DFT results

La5Mo2O12 (C2) was studied in r2SCAN+U, where its magnetic moment per atom equals 0.00 μB per atom.
the bismuth gallium sulfide BiGa2S4 (P4/nnc) was studied in r2SCANh, where its low-frequency dielectric constant equals 14.8.
Within r2SCAN meta-GGA, B2 RhBe is found to have a r2SCAN electron-phonon resistivity at room temperature in the lowest-resistivity direction, including any SOC correction of 6.03 μΩ·cm.
Within Boltzmann equation in r2SCAN, the yttrium molybdenum nitride YMoN2 (P-1) (temperature: 300, grain: 20) is found to have an average lattice thermal conductivity at room temperature from the Boltzmann transport equation with r2SCAN of 15.94 W m-1 K-1, a smallest eigenvalue of the κ_L tensor at room temperature (r2SCAN-BTE) of 13.73 W m-1 K-1, a r2SCAN Boltzmann-transport lattice thermal conductivity anisotropy (highest/lowest direction) at room temperature of 1.27, an average phonon linewidth-to-frequency ratio at room temperature from the Boltzmann transport equation with r2SCAN of 0.63 %, a fraction of the phonon thermal conductivity carried by interband tunneling at room temperature (r2SCAN BTE) of 1.45 % and a r2SCAN orientationally averaged lattice thermal conductivity κ_lat for 20 nm grains at room temperature of 4.76 W m-1 K-1.
Within r2SCAN+rVV10, the erbium aluminum carbide Er3AlC3 (Pmma) is found to have a volume per atom of 17.0 Å^3/atom.
Within r2SCAN meta-GGA, YTa2Os3 intermetallic (P4/mmm) is found to have a ρ_calc of 16.18 g/cc, a decomposition energy (negative if stable) of -12 meV atom⁻¹, an atomisation energy per atom of 7.77 eV/atom and a density of states at the Fermi level of 0.27 per eV per atom.
the hafnium telluride HfTe5 (Cmcm) was studied in vdW-DF3-opt2, where its volume per atom equals 33.0 Å^3/atom. When it is measured, the volume is 32.95 Å³/atom (diffraction).
Within r2SCAN meta-GGA, Zn2TaN3 (Cmc21) is found to have a ρ_calc of 7.78 g/cc, a decomposition energy (negative if stable) of -107 meV atom⁻¹ and an atomisation energy per atom of 4.90 eV/atom.
Within r2SCAN meta-GGA, Ag2 Mg1 S1 Se3 Si1 (Pc) is found to have a volume per atom of 24.3 Å^3/atom.
Within r2SCAN, from the Fermi surface, the palladium selenide Pd4Se (P-421c) is found to have an average plasma frequency of 2.60 eV.
CuAs (P63/mmc) was studied in r2SCAN meta-GGA, where its phonon-limited resistivity at room temperature along the most conductive direction (r2SCAN) equals 15.88 μΩ·cm, its maximum-to-minimum directional resistivity ratio from the r²SCAN functional equals 1.09, its Ziman resistivity ρ_e-ph at T = 77 K (r²SCAN) equals 3.30 μΩ·cm, its phonon-limited (1/ρ)(dρ/dT) at room temperature from r2SCAN equals 0.348 % per K, its Drude relaxation time at room temperature (r2SCAN) equals 4.9 fs and its Drude plasma frequency calculated with r2SCAN equals 7.71 eV.
Within Boltzmann equation in r2SCAN+rVV10, the lanthanum silver selenide La5AgSe8 (I-4) is found to have an average phonon linewidth-to-frequency ratio at room temperature from the Boltzmann transport equation with r2SCAN of 18.40 %.
Within r2SCAN meta-GGA, Cl1 N1 Th1 (P4/nmm) is found to have a computed VBM–CBM gap of 2.82 eV. In the lab, Cl1 N1 Th1 (P4/nmm) shows a band gap of 3.79 eV (UV-vis diffuse reflectance).
Within HSE06 hybrid DFT, Cd1 Ga4 S1 Sb4 (R3m) is found to have a computed min. direct gap of 0.70 eV.
Cu3Mo2O8(OH)2 (P-1) was studied in HSE06 hybrid DFT, where its highest zone-centre vibrational wavenumber from HSE06, excluding the LO shift equals 3723 cm^-1, its HSE06 integrated intensity of the strongest infrared band equals 3111 km/mol per formula unit, its HSE06 total integrated infrared absorption intensity per unit volume equals 50.41 km/mol per Å³, its HSE06-calculated ratio of the strongest infrared line's strength to the summed strength of all lines equals 28 % and its wavenumber of the most intense infrared band calculated with HSE06 equals 809 cm^-1.
the lutetium copper oxide Lu3CuO6 (P-1) was studied in HSE06 hybrid DFT, where its low-frequency dielectric constant equals 14.6.
Within r2SCAN meta-GGA, the scandium aluminum boride ScAlB3 (R-3m) is found to have a r²SCAN fraction of the positive part of CTE(300 K) compensated by modes with γ_i < 0 of 0.00 %, a fully quasi-harmonic mean linear thermal expansivity at room temperature computed with r2SCAN of 7.9 ppm/°C and an average αK_T from 300 to 1000 K calculated with r²SCAN of 4.92 MPa/K.
Within r2SCAN meta-GGA, the titanium zinc nitride Ti3ZnN (Pm-3m) is found to have a computed VBM–CBM gap of 0.00 eV.
ZnSiN2 (I-42d) (temperature: 300) was studied in r2SCAN meta-GGA, where its c-axis κ_lat at room temperature from first-principles Boltzmann transport (r²SCAN) equals 57.87 W m-1 K-1 and its lattice thermal conductivity enhancement on isotopic purification at room temperature (r2SCAN) equals 4.7 %.
LiMgPdSn intermetallic (F-43m) was studied in r2SCAN+rVV10, where its E_form equals -0.60 eV/atom.
Within r2SCAN meta-GGA, RhNbO4 (C2/m) is found to have an E_form of -2.03 eV/atom.
Within HSE06, of the electrons alone, at long wavelengths, ilmenite-type LiAsO3 (R-3) is found to have a birefringence of 0.188 and a refractive index n of 1.786.
B20 MnSi (P213) (j: 1.5, double counting: fixed, bands: r2scan, kelvin: 600) was studied in r2SCAN+DMFT at 600 K with J = 1.5 eV and a fixed double counting, paramagnetic, with an assumed rate for phonons, where its ρ (paramagnetic, DMFT, T = 600 K) equals 224 μΩ·cm and its DMFT thermopower in the paramagnetic state at 600 K equals 4 μV K⁻¹.
ordered ZnSe0.25S0.75 (I-42m) was studied in r2SCAN meta-GGA, where its magnetic moment per atom equals 0.00 μB per atom.